MgCdZnO3 in P3m1, (11-20) surface, thickness t = 6.3 Å
functional: DFT (PBE)
calculated lowest direct bandgap: 1.015 eV

indium(III) sulfide (In2S3) in R-3c, (10-11) surface, thickness t = 5.5 Å
functional: HSE06@PBE
calculated lowest direct bandgap: 2.409 eV
expt.: bulk In2S3 (β, I41/amd): smallest direct gap = 2.0 eV (300 K, optical)

14H-cadmium iodide in P3m1, sheet, layer number N = 1
functional: HSE06@PBE
calculated lowest direct bandgap: 3.543 eV
expt.: CdI2 (P63mc): smallest direct gap = 3.8 eV (at an unstated temperature, by optical reflectivity, on a single crystal)

wurtzite BeO in P63mc, (10-10) surface, 7.0 Å film
functional: GLLB-SC
calculated lowest direct bandgap: 10.63 eV
expt.: bulk BeO (wurtzite, P63mc): band gap = 10.5 eV (approximate value)